DFT results

formula & space group & experimental value & functional & E$_f$ [eV per atom] \\
\hline
NaBiS$_2$ (sodium bismuth disulfide) & Fd$\bar{3}$m, no. 227 & - & r²SCAN & -0.88 \\
SrC$_2$ (strontium acetylide) & C2/m, no. 12 & SrC2 (I4/mmm): formation enthalpy -18 kcal/mol (298 K) & r²SCAN & -0.14 \\
half-Heusler TaCoSn & - & - & r²SCAN & -0.25 \\
Cs2KSiF7 & P4/mbm & - & r²SCAN+rVV10 & -3.34 \\
MnFeGa2 & P4/mmm & - & r²SCAN & -0.18 \\
Bi9AuNb4W4O36 & Pm & - & r²SCAN & -1.99 \\
C5 Ti4 V2 & C2/m, no. 12 & - & r²SCAN & -0.88 \\
CaYScO4 & Pnma & - & r²SCAN & -3.66 \\
Al2 Fe6 Hf1 Zr3 & Cm, no. 8 & - & r²SCAN & -0.29 \\
GdBi3O6 & Ia-3 & - & r²SCAN & -1.81 \\
Ni4 Sn1 Zn3 & Pmmn, no. 59 & - & r²SCAN & -0.19 \\
Hf2 O6 Sn1 & Pbcn, no. 60 & - & HSE & -2.96 \\
Al4 As2 Cs1 Rh6 & P4/mmm, no. 123 & - & r²SCAN & -0.92 \\
Hf2W3Al & R-3m & - & r²SCAN & -0.16 \\
CaGeO$_3$ (calcium metagermanate) & R$\bar{3}$, no. 148 & CaGeO3 (P-1): formation enthalpy -1280 kJ/mol, or -2.66 eV/atom (298 K, thermochemical tables) & r²SCAN & -2.45 \\
Al1 Mg3 O16 V8 & P$\bar{4}$m2, no. 115 & - & r²SCAN & -2.78 \\
Ge4 H3 La3 Mg2 Sc2 Sr1 & P4/nmm, no. 129 & - & r²SCAN & -0.78 \\
Au2 Ta2 W1 & I4/mmm, no. 139 & - & optB86b-vdW & -0.15 \\
Al1 Ga1 Os1 & Fdd2, no. 43 & - & r²SCAN & -0.43 \\
Ga1 Pt1 Si1 & P4/nmm, no. 129 & - & r²SCAN & -0.57 \\
Hg1 In1 P1 Se1 & Pmn2$_1$, no. 31 & - & r²SCAN & -0.34 \\
Mn1 Nb7 S16 & Pmma, no. 51 & - & r²SCAN+rVV10 & -1.15 \\
Ag3 Ir3 Ni1 Pt3 & R$\bar{3}$m, no. 166 & - & r²SCAN & 0.16 \\
SnNb$_2$O$_6$ (tin niobate) & R3, no. 146 & - & r²SCAN & -2.48 \\
Ir1 O6 Y2 & P4$_2$/mnm, no. 136 & - & r²SCAN & -2.43 \\
Hf1 Mn1 N5 Sc2 U1 & Cm, no. 8 & - & r²SCAN & -1.68 \\
Ba2MnNi2 & P-3m1 & - & r²SCAN+rVV10 & -0.03 \\
Ca2 Er1 O6 Ta1 & P2$_1$/c, no. 14 & - & r²SCAN & -3.51 \\
Ba3 Ga6 O13 & C2, no. 5 & - & r²SCAN & -2.29 \\
Nb7 Sb1 & I4/mmm, no. 139 & - & r²SCAN & -0.09 \\
WO2 & P63/mmc & WO2 (P21/c): formation enthalpy -589.9 kJ/mol & HSE06+D3 & -1.83 \\
Bi4 La2 O9 & P$\bar{1}$, no. 2 & - & r²SCAN & -2.11 \\